* stannite ZnCu2GeTe4, Nb_Ge center, substituted fraction x = 1/5: r²SCAN lattice constant a 6.040 Å, lattice constant c 11.98 Å, mean distance from the doped site to its 4 nearest neighbours 2.683 Å, change in volume per atom 0.332 %
* AgMgSr (P4/nmm): r²SCAN lattice constant a 4.584 Å, lattice constant c 8.141 Å, density 4.268 g/cm³, mean distance to the nearest neighbour 3.056 Å, shortest distance between two atoms 2.878 Å
* MoYBa2O6 (Fm-3m): r²SCAN lattice constant a 8.391 Å, density 6.246 g/cm³, mean distance to the nearest neighbour 2.192 Å, shortest distance between two atoms 1.964 Å; vs observed: a = 8.392 Å (297.8 K, neutron powder diffraction)
* rock-salt ScS (Fm-3m): PBEsol lattice constant a 5.147 Å; vs observed: a = 5.165 Å (NaCl type)
* Ru3CuAl4 (P4/mmm), Zn substituting for Al, 6.25% Zn: r²SCAN lattice constant a 4.192 Å, lattice constant c 5.994 Å, mean distance from the doped site to its 14 nearest neighbours 2.751 Å, change in volume per atom 0.002 %
* In3AlAs4 (Cm): HSE06 lattice constant a 7.347 Å, lattice constant b 4.242 Å, lattice constant c 27.84 Å
* SnHfTe4 (P3m1), In_Sn center, substituted fraction x = 1/4: r2SCAN+D3(BJ) lattice constant a 4.022 Å, lattice constant c 13.74 Å, mean distance from the doped site to its 6 nearest neighbours 2.938 Å, change in volume per atom -0.369 %
* BiTl2AsTe4 (P2/m), Ge_As center, substituted fraction x = 1/4: r²SCAN lattice constant a 7.655 Å, lattice constant b 4.425 Å, lattice constant c 8.241 Å, mean distance from the doped site to its 6 nearest neighbours 3.042 Å, change in volume per atom -0.870 %